Calculated properties

Compound & Space group & Case & Functional & Remark & Result & observed \\
\hline
Mg3ZnO4 & R3m & - & MACE-MPA-0 (machine-learned potential) & - & average volume per atom 9.9 Å3/atom & - \\
Mg2SnBr6 & - & sheet, +0.8% biaxial strain in its plane & HSE03 & - & calculated direct band gap 3.807 eV & - \\
InGaAl₂N₄ & #82 & under an applied pressure of 2.5 GPa & DFT (PBEsol) & - & static dielectric constant ε0 10.0 & - \\
MnCoNi₆ & #25 & - & MACE-MPA-0 (machine-learned potential) & - & bulk modulus K 186 GPa & - \\
CdMgSTe & #160 & - & PBE+D3(BJ) & - & calculated direct band gap 0.692 eV & - \\
InCuOTe & #25 & with the lattice vectors of ScCuOTe & DFT (PBEsol) & - & mean NN distance 2.158 Å; avg. NN distance at the In site (2 neighbors) 2.099 Å & - \\
SnTi₃CGe₃ & #8 & - & DFT (PBE) & - & DOS near EF (about ±0.2 eV) 0.632 states/eV per atom & - \\
Cr3GaB4 & Pmmm & +3.6% biaxial strain in the (001) plane, other dimensions held & revTPSS & - & DOS near EF (about ±0.2 eV) 0.575 states/eV per atom; strain energy per atom 41.84 meV per atom; avg. in-plane stress (+ = tension) 20.33 GPa & - \\
KAlF4 & I-4m2 & on the lattice of KGaF4 & SCAN & - & electron band mass 0.58 mₑ & - \\
MoP & P-6m2 & +2.4% biaxial strain in the (0001) plane & SevenNet-l3i5 (machine-learned potential) & - & average volume per atom 15.0 Å3/atom & unstrained MoP (P-6m2): volume = 14.35 Å³/atom (diffraction) \\
GaAlSb₂ & #46 & - & DFT (PBE) & - & ρ 4.688 g/cm3; mean NN distance 2.693 Å; lattice parameter along the a axis 8.800 Å; unit-cell edge length b 8.800 Å; c-axis length 12.45 Å & - \\
Cu₂InGaO₄ & #164 & -2% isotropic strain within the (101̄0) plane & DFT (PBE) & - & c-axis length 11.44 Å; ρ 6.179 g/cm3; mean NN distance 1.899 Å; shortest O–neighbor distance in the first coordination shell 1.833 Å; maximum first-shell bond length around oxygen 2.117 Å; εzz (z normal to the (101̄0) plane) 2.187 % & - \\
HfZr2TiO8 & I-42m & -1.5% uniaxial strain along [100] & SevenNet-l3i5+D3(BJ) (machine-learned potential) & - & strain energy per atom 2.145 meV per atom; uniaxial tensile stress (negative in compression) -4.051 GPa & - \\
Cd₂MgS₃ & #156 & - & GLLB-SC & - & harmonic average of the effective mass of holes over crystal directions 0.525 mₑ & - \\
Sr₄RhNbO₈ & #12 & - & DFT (PBEsol) & doubtful: the gap is so narrow that the bands may be crossed or inverted & calculated VBM–CBM gap 0.12 eV & - \\
Ru₄GeSi₃ & #146 & - & r2SCAN meta-GGA & doubtful: the gap is so narrow that the bands may be inverted & electron band mass 1.16 mₑ & - \\
tantala & #65 & - & PBE0+D3(BJ) & - & calculated direct band gap 4.911 eV & Ta2O5 (Amm2): band gap = 4.0 eV (powder, diffuse reflectance) \\
MnCo7 & P4/mmm & - & PET-OMat-S (machine-learned potential) & without LO-TO splitting & ω_max(Γ) 265 cm^-1 & - \\
Ir₇Pt & #65 & +2.4% isotropic strain within the (010) plane & r2SCAN meta-GGA & - & average volume per atom 14.8 Å3/atom & - \\
ZnSnSb2 & I-42d & at 2 GPa & MACE-MPA-0 (machine-learned potential) & - & average volume per atom 30.9 Å3/atom & - \\
hcp ruthenium & #194 & +3% isotropic strain within the (101̄0) plane & DFT (PBE) & - & c-axis length 4.424 Å; ρ 11.70 g/cm3; mean NN distance 2.705 Å; shortest Ru–neighbor distance in the first coordination shell 2.705 Å; maximum first-shell bond length around ruthenium 2.801 Å; εzz (z normal to the (101̄0) plane) -1.736 % & unstrained Ru (P63/mmc): density = 12.2 g/cm³ (at STP); unstrained Ru (hcp, P63/mmc): a = 2.704, c = 4.282 Å (298 K) \\
NiSi2 & Fm-3m & +1% biaxial strain in the (110) plane & GFN1-xTB (tight binding) & - & average volume per atom 15.0 Å3/atom & unstrained NiSi2 (Fm-3m): volume = 13.17 Å³/atom (diffraction) \\
Bi₃AsSe₃Te₃ & #160 & with the lattice vectors of Bi₃SbSe₃Te₃ & DFT-LDA & - & calculated direct band gap 0.154 eV & - \\
AlB₅N₄P₂ & #8 & under an applied pressure of 2 GPa & DFT-LDA & - & calculated VBM–CBM gap 0.51 eV & - \\
Mn₂CoNi & #47 & +2.25% equibiaxial strain in (100), other strain components zero & DFT (PBE) & - & mean NN distance 2.510 Å; shortest Ni–neighbor distance in the first coordination shell 2.509 Å; maximum first-shell bond length around nickel 2.582 Å & - \\
spinel sodium molybdate & - & -1% isotropic strain within the (001) plane & BLYP & - & average volume per atom 14.2 Å3/atom & unstrained Na2MoO4 (Fd-3m): volume = 13.50 Å³/atom (298 K, diffraction) \\
Bi₃SbTe₆ & - & 2D form, +2.4% in-plane biaxial strain & DFT (PBEsol) & - & ionisation energy 5.37 eV & - \\
Sn₆O & #162 & - & MACE-MPA-0 (machine-learned potential) & doubtful: it includes the strain energy of another functional's geometry & E_form -0.15 eV atom⁻¹ & - \\
YInAlGaO₆ & #146 & -0.5% isotropic strain within the (0001) plane & r2SCAN meta-GGA & - & average volume per atom 10.6 Å3/atom & - \\
CdZnSe₂ & #160 & +3% isotropic strain within the (0001) plane & Stillinger-Weber (force field) & without LO-TO splitting & ω_max(Γ) 306 cm^-1 & - \\
vacancy-ordered double perovskite Rb₂MoCl₆ & - & - & PET-OMat-S (machine-learned potential) & without LO-TO splitting & ω_max(Γ) 316 cm^-1 & - \\
Pb2SSe & R-3m & - & DFT (PBE) & - & lattice parameter along the a axis 4.322 Å; c-axis length 21.18 Å; ρ 7.642 g/cm3; mean NN distance 3.037 Å & - \\